DFT results

- trigonal FrAgSnCl6 (P312): DFT (PBEsol) computed band gap 1.7 eV
- orthorhombic MoSSe (Pnnm): HISS+SOC computed band gap 1.6 eV; vs experiment: MoSSe (Janus 1H monolayer, P3m1): optical gap 1.75 eV (monolayer, 77 K, photoluminescence)
- BaMgO2 (Pnma), (010) surface, 5.2 Å film: DFT (LDA) computed band gap 2.0 eV
- monoclinic Pd7Al3 (C2/m): vdW-DF3-opt1 computed band gap 0.0 eV
- tetragonal UCuPO (P4/nmm), (100)-oriented surface, 7.4 Å film: LDA+U computed band gap 0.0 eV
- trigonal ScAu2Zn2Ga (P-3m1), (10-10)-oriented surface, 11.6 Å film: hybrid DFT (HSE06) computed band gap 0.0 eV
- monoclinic La6GeTe3S2 (C2/m): hybrid DFT (HSE06) computed band gap 0.0 eV
- tetragonal Rh5Cu (P4/mmm): hybrid DFT (HSE06) computed band gap 0.0 eV
- trigonal FeCo3Pd2 (P3m1), (11-20)-oriented surface, 3.9 Å film: HSEsol computed band gap 0.0 eV
- wurtzite MgS (P63mc), (11-20) surface, 18.1 Å film: HSEsol computed band gap 4.4 eV
- orthorhombic LuB2C (Pbam), (100)-oriented surface, 13.3 Å film: HISS computed band gap 0.0 eV
- tetragonal ZrPt2Si2 (P4/nmm), (100)-oriented surface, 5.8 Å film: hybrid DFT (HSE06) computed band gap 0.0 eV
- monoclinic Nb2Ti3C5 (C2/m): r2SCAN+D3(BJ)-ATM computed band gap 0.0 eV
- GdFeO3-type BiMnO3, (001)-oriented surface, 8.1 Å film: DFT (PBEsol) computed band gap 0.0 eV; vs experiment: bulk BiMnO3 (monoclinic distorted perovskite, C2/c): band gap 0.9 eV (powder, soft X-ray emission and absorption)
- Al2BP2As (P3m1), (11-20) surface, 7.4 Å film: DFT (LDA) computed band gap 0.9 eV
- Pt5Al (C2/m), (100) surface, 11.5 Å film: DFT (LDA) computed band gap 0.0 eV
- 3R-AgInO2: GW (G0W0 from HSE06) computed band gap 2.1 eV; vs experiment: band gap 1.92 eV (α, delafossite)
- orthorhombic ordered Hg0.6Zn0.4Se0.2Te0.8 (Imm2), (010)-oriented surface, 8.9 Å film: HISS computed band gap 1.7 eV
- rhombohedral CaRuGa2 (R-3m), (11-20)-oriented surface, 10.5 Å film: hybrid DFT (HSE06) computed band gap 0.0 eV
- tetragonal Ta8Ni (I4/mmm), (110)-oriented surface, 13.5 Å film: DFT (PBEsol) computed band gap 0.0 eV
- IrPt (P4/nmm), (100) surface, 9.6 Å film: DFT (PBEsol) computed band gap 0.0 eV
- orthorhombic Mg2ZnS2Se (Cmc2_1), (110)-oriented surface, 6.0 Å film: DFT (LDA) computed band gap 2.9 eV
- Co3Pd, (0001) film, about 8 Å thick: DFT (LDA) computed band gap 0.0 eV
- Cu2Ni3Sn2 (Cm), (010) surface, 3.9 Å film: DFT (r2SCAN) computed band gap 0.0 eV